Calculations on orthorhombic HKMnO in #24 with r2SCAN+rVV10 yield a net spin moment of 0.0 μ_B/atom.

With HSE06, we obtain for Mg3BN3 in P-6m2 a net spin moment of 0.0 μ_B/atom.

Calculations on KGdPd6O8 in Pm-3 with r2SCAN (remark: the magnetic order is undecided) yield a largest site-resolved magnetic moment of 6.88 μB, a μ_0M_s of 0.41 T, a magnitude of the spin polarization at the Fermi level of 1 % and a lowest energy among non-FM spin configurations, referenced to FM of 0.0 meV per magnetic atom.

With r2SCAN, we obtain for rhombohedral Li2O3Re in #167 a V/N of 9 Å^3/atom. In experiments on Li2O3Re (R3c), the volume is 8.79 Å³/atom (diffraction).

With r2SCAN+rVV10, we obtain for monoclinic Cl6Cs3In in #14 a crystallographic density Dx of 3.39 g/cm^3, an energy above the lowest-energy combination of other phases of 39 meV per atom and an E_coh of 3.32 eV/atom.

With HSEsol, we obtain for NaGaTe2 in I-42d a computed bandgap energy of 2.3 eV.

With r2SCAN, we obtain for tetragonal Pd2SnU2 in #127 a crystallographic density Dx of 11.77 g/cm^3, an energy above the lowest-energy combination of other phases of 27 meV per atom, an E_coh of 4.98 eV/atom and a N(EF) of 1.00 per eV per atom.

With r2SCAN, we obtain for cubic cobalt(II) selenide (CoSe) in #216 a net spin moment of 0.0 μ_B/atom.

With r2SCAN+rVV10, we obtain for NdPbSb3 in C2/m a V/N of 30 Å^3/atom.

Calculations on trigonal manganese dioxide (MnO2) in #162 with r2SCAN+U yield a crystallographic density Dx of 5.32 g/cm^3 and an energy above the lowest-energy combination of other phases of 72 meV per atom. In the lab, MnO2 (pyrolusite, P42/mnm) shows a density of 5.08 g/cm³.

Calculations on Mn2WF7 in C2/m with r2SCAN+U yield a V/N of 16 Å^3/atom.

Calculations on tetragonal AsCsIr2Sn in #107 with r2SCAN yield a heat of formation of -0.4 eV/atom.

Calculations on tetragonal As2Co2La in #139 with LDA yield a V/N of 16 Å^3/atom. Experimentally, it has a volume of 17.21 Å³/atom (298 K, diffraction).

With r2SCAN+U+rVV10, we obtain for monoclinic manganese oxyhydroxide (MnO(OH)) in #8 a largest site-resolved magnetic moment of 3.31 μB, a μ_0M_s of 0.00 T and a lowest energy among non-FM spin configurations, referenced to FM of -33 meV per magnetic atom.

With PBE, we obtain for hexagonal Sb5VZr3 in #193 a largest site-resolved magnetic moment of 1.72 μB, a μ_0M_s of 0.00 T, a magnitude of the spin polarization at the Fermi level of 0.0 % and a lowest energy among non-FM spin configurations, referenced to FM of -76.2 meV per magnetic atom.

With r2SCAN, we obtain for MnCoPtGe in F-43m a net spin moment of 1.5 μ_B/atom.

With PBEsol, we obtain for tetragonal potassium ozonide (KO3) in #140 a net spin moment of 0.0 μ_B/atom.

Calculations on monoclinic Li2NiO4Tc in #13 with r2SCAN+U yield a heat of formation of -1.8 eV/atom.

Calculations on tetragonal F6Li2RbY in #123 with r2SCAN yield a crystallographic density Dx of 4.46 g/cm^3, an energy above the lowest-energy combination of other phases of 112 meV per atom and an E_coh of 4.88 eV/atom.

With r2SCAN, we obtain for cubic PtSc2Sn in #225 a crystallographic density Dx of 8.35 g/cm^3, an energy above the lowest-energy combination of other phases of 170 meV per atom, an E_coh of 5.12 eV/atom and a N(EF) of 0.57 per eV per atom.

Calculations on β-magnesium sulfate with r2SCAN yield a heat of formation of -2.1 eV/atom. Measurements on MgSO4 (Pnma) find a formation enthalpy of -1290 kJ/mol (powder, 298.15 K, HCl solution calorimetry by Ko and Daut).

With r2SCAN+U, we obtain for Cs5Co2O7 in Cmce a heat of formation of -1.3 eV/atom.

Calculations on TiNi3 in R-3m with PBE yield a heat of formation of -0.5 eV/atom. Experiment gives TiNi3 (P63/mmc) a formation enthalpy of -168.8 kJ/mol (298 K, direct synthesis calorimetry).

Calculations on orthorhombic H7KTi2 in #38 with r2SCAN yield a heat of formation of -0.3 eV/atom.

Calculations on GePH in P213 with r2SCAN yield a heat of formation of 0.1 eV/atom.

Calculations on cubic HgPd2Sc in #225 with r2SCAN yield an occupied Pd d-state mismatch relative to copper of 0.18 eV.

With r2SCAN, we obtain for triclinic BrNbSe in #2 a heat of formation of -1.1 eV/atom.

Calculations on trigonal C3P2S3Ta9 in #156 with r2SCAN+rVV10 yield a V/N of 15 Å^3/atom.

With r2SCAN+U, we obtain for triclinic MnO4Ta in #2 a largest site-resolved magnetic moment of 3.33 μB, a μ_0M_s of 0.00 T and a lowest energy among non-FM spin configurations, referenced to FM of -14.9 meV per magnetic atom.

With PBE+U, we obtain for monoclinic AgCoF5 in #15 a crystallographic density Dx of 4.18 g/cm^3.

Calculations on trigonal Be2F5Rb in #157 with r2SCAN+rVV10 yield a crystallographic density Dx of 3.18 g/cm^3, an energy above the lowest-energy combination of other phases of 12 meV per atom and an E_coh of 5.08 eV/atom.

With PBE, we obtain for tetragonal BFeZr in #129 a heat of formation of -0.5 eV/atom.